Calculated properties

1. TiMnO₄ [Cmmm]: HSE06 hybrid DFT volume per atom 9.7 A^3/atom
2. TcWV₆Cu₄O₂₄ [P2₁/c]: r2SCAN+U+rVV10 volume per atom 10.4 A^3/atom
3. YScAl2O6 [Pmn21]: r2SCAN meta-GGA volume per atom 9.8 A^3/atom
4. Mn₅Ba₄Rb₂TeO₁₈ [R3̄m]: r2SCAN+U volume per atom 13.3 A^3/atom
5. Ga₄Au₇Ni₁₂ [C2/m]: r2SCAN meta-GGA volume per atom 13.9 A^3/atom
6. ZrNbC2 [P63/mmc]: r2SCAN meta-GGA volume per atom 12.1 A^3/atom
7. Nb₄Sc₄F₂₇ [P1̄]: r2SCAN meta-GGA volume per atom 13.8 A^3/atom
8. InHg₂Au₂Pd₉Sb₂ [Amm2]: r2SCAN meta-GGA volume per atom 17.8 A^3/atom
9. LaCu2In [Fm-3m]: r2SCAN meta-GGA volume per atom 20.1 A^3/atom; vs expt.: volume 20.04 Å³/atom (diffraction)
10. NiHfAs [P6̄m2], non-spin-polarized: r2SCAN meta-GGA volume per atom 15.5 A^3/atom
11. Al₂In₄ZnSiP₈ [P2]: r2SCAN+rVV10 volume per atom 22.3 A^3/atom
12. ReCs₃O₅ [P3₁21]: HSE06 hybrid DFT volume per atom 22.7 A^3/atom
13. In₂La₅K₂Te₆ [P6₃mc]: r2SCAN+rVV10 volume per atom 35.3 A^3/atom
14. La6Ce3N10 [C2/m]: DFT (PBEsol) volume per atom 18.0 A^3/atom
15. Mo₂Ag₆O₉ [R3̄m]: r2SCAN+U volume per atom 15.2 A^3/atom
16. V₂AgTlO₇ [C2]: HSE06 hybrid DFT volume per atom 14.7 A^3/atom
17. GaDyO₃ [Pnma]: r2SCAN meta-GGA volume per atom 10.9 A^3/atom
18. monoclinic Cu2GeS3 [Cc]: r2SCAN meta-GGA volume per atom 18.3 A^3/atom
19. Hf2Cu2Ga3 [Cmcm]: r2SCAN meta-GGA volume per atom 15.9 A^3/atom
20. Mo [Im3̄m]: r2SCAN meta-GGA volume per atom 15.7 A^3/atom; vs expt.: volume 15.57 Å³/atom (diffraction)
21. GdGaAl22Ge6O48 [P1]: r2SCAN meta-GGA volume per atom 10.0 A^3/atom
22. NaF₂ [Pnnm]: r2SCAN+rVV10 volume per atom 13.1 A^3/atom
23. Au₁₂Ta [Im3̄]: r2SCAN meta-GGA volume per atom 18.1 A^3/atom
24. cubic perovskite MgAgF₃: r2SCAN meta-GGA volume per atom 12.0 A^3/atom
25. HgCa₇Sr₈O₁₆ [Fmmm]: r2SCAN0 volume per atom 15.4 A^3/atom
26. Zn₂AuCuRh₂Ge [I4mm]: r2SCAN meta-GGA volume per atom 13.8 A^3/atom
27. Ti2VB8 [C2/m]: r2SCAN meta-GGA volume per atom 8.0 A^3/atom
28. M-Ta₃LiO₈: r2SCAN meta-GGA volume per atom 11.5 A^3/atom; vs expt.: volume 11.41 Å³/atom (diffraction)
29. Dion–Jacobson Nb₃Ba₂CsO₁₀: r2SCAN meta-GGA volume per atom 15.6 A^3/atom; vs expt.: volume 15.40 Å³/atom (diffraction)
30. pyrochlore-type Zr₂Pm₂O₇: r2SCAN meta-GGA volume per atom 13.8 A^3/atom
31. AcSBr [Pbca]: r2SCAN+rVV10 volume per atom 32.1 A^3/atom
32. Na₃SbO [P1̄]: r2SCAN+rVV10 volume per atom 21.4 A^3/atom